First-principles data

According to DFT (PBEsol), Y5GaN6 (P-6m2) has a calculated band-gap energy of 0.97 eV. According to WC, ScCu2GaO4 (C2/m) has a calculated band-gap energy of 1.33 eV. At the hybrid DFT (HSE06) level, ordered CuS0.5Te0.5 (Cm) shows a calculated band-gap energy of 0.00 eV. At the HSE06@PBE level, ordered MgS0.875Se0.125 (P3m1) (+0.5% uniaxial deformation along [0001]) shows a calculated band-gap energy of 3.69 eV. According to PBEsol+D3, zinc sulphide (P3m1) (+1.6% uniaxial deformation along [1-100]) has a calculated band-gap energy of 2.19 eV. Experiment gives unstrained ZnS (β, zincblende, F-43m) a band gap of 3.84 eV. At the PBEsol+U level, ordered ZnSe0.5Te0.5 (P3m1) (-1% isotropic strain within the (11-20) plane) shows a calculated band-gap energy of 0.78 eV. In experiments on unstrained ZnSe0.5Te0.5 (alloy, F-43m), the band gap is 2.3 eV. According to DFT (PBEsol), VNb2CN2 (P3m1) has a calculated band-gap energy of 0.00 eV. At the DFT-LDA level, Heusler LiAg2In (+2% [111] uniaxial strain, lateral dimensions fixed) shows a calculated band-gap energy of 0.00 eV. At the HSEsol level, Ba2ZrTiO6 (P4/mmm) (-3% uniaxial deformation along [110]) shows a calculated band-gap energy of 3.66 eV. In the lab, unstrained Ba2ZrTiO6 (alloy, Pm-3m) shows a band gap of 3.3 eV (diffuse reflectance). According to GW (G₀W₀@PBE), cubic perovskite BTO (-4.5% isotropic strain within the (110) plane) has a calculated band-gap energy of 2.83 eV. Experiment gives unstrained BaTiO3 (Pm-3m) a band gap of 3.41 eV (thermal gap from high-temperature equilibrium conductivity (above 600 C), conductivity minimum vs PO2). At the hybrid DFT (HSE06) level, a two-dimensional crystal of antimony triselenide shows a calculated band-gap energy of 0.90 eV. At the DFT (PBEsol) level, TaNBr (P3m1) shows a calculated band-gap energy of 0.00 eV. At the HSE06@PBE level, InGaN2 (P3m1) (+1.5% biaxial strain in the (0001) plane) shows a calculated band-gap energy of 1.25 eV. In the lab, In0.5Ga0.5N (alloy, wurtzite, P63mc) shows a band gap of 1.75 eV (film, 295 K, optical absorption). At the HSE06@PBE level, fluorite cadmium fluoride (Fm-3m) shows a calculated band-gap energy of 5.10 eV. Measurements on it find a band gap of 7.8 eV (an indirect gap, at an unstated temperature). According to DFT (r2SCAN), La2AlAs3 (P-6m2) (at 0.5 GPa) has a calculated band-gap energy of 0.00 eV. At the DFT (PBEsol) level, wurtzite InP (P63mc) (at 0.5 GPa) shows a calculated band-gap energy of 0.69 eV. When InP (P63mc) is measured, the band gap is 1.42 eV (nanostructure, 300 K, photoluminescence).